Simulation summary

| formula | space group | system | functional | remark | result | observed |
|---|---|---|---|---|---|---|
| ferroelectric LN | - | (11-20) plane strained biaxially by -3% | GGA-PBEsol | - | unit-cell parameter a 5.044 angstrom; c 13.40 angstrom; density ρ 4.869 g/cm^3; nearest-neighbor distance averaged over all atoms 1.899 angstrom; minimum first-shell distance around Nb 1.866 angstrom; first-shell Nb bond distance (max.) 2.121 angstrom | unstrained LiNbO3 (R3c): density 4.644 g/cm³ (single crystal, congruent composition); unstrained LiNbO3 (trigonal, distorted ilmenite type, R3c): a = 5.147, c = 13.856 Å (single crystal) |
| BaCaZr2O6 | P4/mmm | - | GGA-PBEsol | - | electron band mass 0.47 m₀ | - |
| h-TiAl2 | - | +0.75% [001] uniaxial strain | GGA-PBE | without LO-TO splitting | ω_max(Γ) 345 1/cm | - |
| RbMnSe2O6 | P63mc | - | r²SCAN | - | net spin moment 0.40 Bohr magnetons per atom | - |
| lithium metathioborate | R3m | - | PBE0@PBE | - | calculated band gap 2.70 eV | - |
| CuAlTi2O6 | R3 | -2% uniaxial strain along [1-100] | HSE | - | calculated band gap 2.12 eV | - |
| rutile stannic oxide | - | +2% biaxial strain parallel to (001), zero out-of-plane strain | HSE06@PBE | - | calculated smallest direct gap 1.986 eV | unstrained SnO2 (P42/mnm): band gap 3.5 eV (approximate) |
| GaAlBN3 | P3m1 | at 2.5 GPa | GGA-PBEsol | - | average volume per atom 9.2 Å^3/atom | - |
| half-Heusler ZrCoBi | - | -0.75% [110] uniaxial strain | GGA-PBEsol | - | calculated band gap 0.99 eV | - |
| ordered Mg0.5Cd0.5Te | P3m1 | at a pressure of 4 GPa | GGA-PBEsol | - | unit-cell parameter a 4.446 angstrom; c 7.256 angstrom; density ρ 5.239 g/cm^3; nearest-neighbor distance averaged over all atoms 2.714 angstrom; minimum first-shell distance around Te 2.702 angstrom; first-shell Te bond distance (max.) 2.741 angstrom | - |
| YInB2N4 | Cm | - | GGA-PBE | - | density ρ 4.548 g/cm^3; nearest-neighbor distance averaged over all atoms 1.685 angstrom; unit-cell parameter a 12.49 angstrom; lattice parameter b 2.880 angstrom; c 6.497 angstrom; conventional unit cell angle β 118.4 deg | - |
| CaPd5 | P6/mmm | - | LDA | - | density ρ 9.317 g/cm^3; nearest-neighbor distance averaged over all atoms 2.683 angstrom; unit-cell parameter a 5.207 angstrom; c 4.343 angstrom; mean Ca-site bond distance (CN = 18) 3.262 angstrom | a = 5.147, c = 4.224 Å (diffraction) |
| PtMo3Te8 | Pmm2 | - | LDA | - | calculated band gap 0.00 eV | - |
| gamma-Si3N4 | Fd-3m | - | HSE06@PBE | - | calculated band gap 4.66 eV | band gap 4.8 eV (cubic spinel, powder, soft X-ray absorption and emission spectroscopy) |
| KScHf2Se6 | Amm2 | - | PET-OMat-S (machine-learned potential) | without LO-TO splitting | ω_max(Γ) 270 1/cm | - |
| BAl3P2As2 | P3m1 | - | r²SCAN+D3(BJ) | - | lowest zone-center optical phonon frequency (negative if imaginary) 70.89 1/cm | - |
| LiZn2 | P63/mmc | - | GGA-PBE | doubtful | density of states within about 0.4 eV of the Fermi energy 0.284 states/eV per atom | - |
| ordered InTe0.5Se0.5 | - | 2D form, isotropic in-plane strain of +0.75% | r²SCAN | - | lowest zone-center optical phonon frequency (negative if imaginary) 35.41 1/cm | - |
| GeWO5 | Pm | - | GGA-PBEsol | - | electron band mass 0.66 m₀ | - |
| CuAu-ordered Ga0.5Al0.5N | - | - | GGA-PBEsol | without LO-TO splitting | ω_max(Γ) 687 1/cm | - |
| MnFe6Co | P4/mmm | - | GGA-PBE | - | stiffness matrix element C13 154.7 GPa; stiffness matrix element C33 280.5 GPa; stiffness matrix element C44 129.2 GPa; largest atomic spin magnetic moment 2.347 Bohr magnetons; ν_H 0.290; longitudinal acoustic velocity (polycrystalline average) 6.259 km s⁻¹ | - |
| VW3Ge4Si4 | Imm2 | - | MACE-MPA-0 (machine-learned potential) | - | G_H 143.2 GPa; isotropic Young's modulus in the Voigt–Reuss–Hill (VRH) scheme 343.4 GPa; ν_H 0.199; longitudinal acoustic velocity (polycrystalline average) 6.237 km s⁻¹; polycrystalline shear wave velocity 3.825 km s⁻¹; Debye temperature from elastic constants 519.0 K | - |
| InAl5N6 | Cm | (100) plane strained biaxially by +2.4% | revTPSS | - | average volume per atom 11.6 Å^3/atom | - |
| TaNb3As2P2 | Cm | - | r²SCAN | doubtful: it includes the strain energy of another functional's geometry | formation energy -0.92 eV/atom | - |
| RuAl2 | I4/mmm | -0.5% uniaxial strain along [100] | MACE-MPA-0 (machine-learned potential) | - | E_strain 0.220 meV atom⁻¹; stress along the uniaxial loading direction (positive for tension) -1.037 GPa | - |
| VTi2GeSi5 | I4mm | - | GGA-PBE | - | calculated band gap 0.00 eV | - |
| CoPdNi | P3m1 | - | LDA | - | density of states within about 0.2 eV of the Fermi energy 1.298 states/eV per atom; Fermi-surface average of v_F 2.877 10⁵ m/s; electron spin polarization in an energy window around E_F -71.35 %; largest atomic spin magnetic moment 1.828 Bohr magnetons | - |
| strontium lanthanum gallate | I4mm | (110) plane strained biaxially by -1.5% | PBE+D3 | - | average volume per atom 13.2 Å^3/atom | - |
| CuC2N2S2 | P-1 | (010) plane strained biaxially by +2% | vdW-DF-cx | - | density of states within about 0.2 eV of the Fermi energy 0.290 states/eV per atom; E_strain 0.831 meV atom⁻¹; average of the two in-plane principal stresses (tension taken as positive) 0.447 GPa | - |
| Nb6InPb | Pm-3 | - | revPBE | - | calculated band gap 0.00 eV | - |
| Fe2Bi3O7 | Cc | - | PBE+U | - | net spin moment 0.08 Bohr magnetons per atom | - |
| manganese bismuth | P63/mmc | - | GGA-PBEsol | - | unit-cell parameter a 4.225 angstrom; c 5.627 angstrom; density ρ 10.07 g/cm^3; nearest-neighbor distance averaged over all atoms 2.815 angstrom | a = 4.29, c = 6.126 Å (NiAs type, 298 K, neutron diffraction), density 9040 kg/m³, or 9.04 g/cm³ (NiAs type) |